Calculated properties

compound, symmetry, method, result, lab value
CdI2-type TiTe2, -, r2SCAN+rVV10, shear elastic modulus 20.5 GPa; elastic modulus 50.3 GPa; Poisson coefficient 0.23; crystallographic density Dx 6.14 g cm⁻³; B 27.5 GPa; AU 1.4, "density = 6.26 g/cm³ (CdI2 type, X-ray diffraction), bulk modulus = 28.6 GPa (1T, CdI2-type trigonal, powder, high-pressure synchrotron XRD)"
rhombohedral K3CeCl6, "R-3, no. 148", r2SCAN+U, μ0M 0.034 T, -
Hf4InC2Se, P-6m2, r2SCAN, C 2p electron count per atom (filled states) 3.3; centroid of the occupied C 2p PDOS (EF = 0) -3.83 eV; Se 4p electron count per atom (filled states) 4.5; centroid of the occupied Se 4p PDOS (EF = 0) -5.01 eV, -
Mg8Ir2Bi3, Cmmm, r2SCAN, mean net atomic charge of Mg from Bader analysis 1.50 e; mean net atomic charge of Ir from Bader analysis -3.82 e; mean net atomic charge of Bi from Bader analysis -1.44 e, -
rhombohedral WAl5, "R-3c, no. 167", r2SCAN, resistivity–mean free path product along the worst axis 22.6 ×10⁻¹⁶ Ω m², -
Mg3PdPt, Cmcm, r2SCAN, optical reflectivity R at 450 nm 52 %; optical reflectivity R at 550 nm 66 %; optical reflectivity R at 633 nm 74 %; optical reflectivity R at 650 nm 75 %, -
monoclinic Rb5Tc2O6, "C2/c, no. 15", r2SCAN, principal EFG component Vzz at the Tc site -5.37 ×10²¹ V/m²; EFG asymmetry parameter η at the Tc site 0.53; Tc quadrupolar coupling constant CQ (absolute value) 16.7 MHz; Tc NQR frequency ν_NQR (highest line) 2.73 MHz, -
trigonal BaCoRuO6, "P312, no. 149", r2SCAN+U, Ba 5p electron count per atom (filled states) 5.9; mean energy of the filled barium 5p states measured from the valence band edge -10.96 eV; Co 3d electron count per atom (filled states) 7.1; mean energy of the filled cobalt 3d states measured from the valence band edge -2.59 eV; Ru 4d electron count per atom (filled states) 5.3; mean energy of the filled ruthenium 4d states measured from the valence band edge -5.16 eV, -
Zr3RhC, Cmcm, r2SCAN, C11 245 GPa; C12 126 GPa; C13 106 GPa; C22 224 GPa; C23 118 GPa; C33 244 GPa, -
monoclinic La4BiTe2S, "P2/m, no. 10", r2SCAN+rVV10, N(EF) 0.50 per eV per atom, -
rhombohedral Mg3TiTa3N8, "R-3m, no. 166", r2SCAN, average Bader volume per Mg atom 4.8 Å3; average Bader volume per Ti atom 7.0 Å3; average Bader volume per Ta atom 9.8 Å3; average Bader volume per N atom 14.1 Å3, -
La2Ir4SnSb3, P-4m2, r2SCAN, Sb 5p partial density of states at the Fermi level per eV per Sb atom 0.30, -
trigonal MgInPuCl6, "P-31c, no. 163", r2SCAN+U, average Bader volume per Mg atom 5.6 Å3; average Bader volume per In atom 33.2 Å3; average Bader volume per Pu atom 20.8 Å3; average Bader volume per Cl atom 34.7 Å3, -
Ni3Pt2Cu2, C2/m, r2SCAN, principal EFG component Vzz at the Cu site 1.56 ×10²¹ V/m²; EFG asymmetry parameter η at the Cu site 0.48; Cu quadrupolar coupling constant CQ (absolute value) 8.27 MHz; Cu NQR frequency ν_NQR (highest line) 4.29 MHz, -
Ir7Al, Fm-3m, r2SCAN, calculated band gap including spin-orbit coupling 0.00 eV, -
orthorhombic HfVCr, "Imma, no. 74", r2SCAN, mean atomic volume 16.0 Å³ per atom, -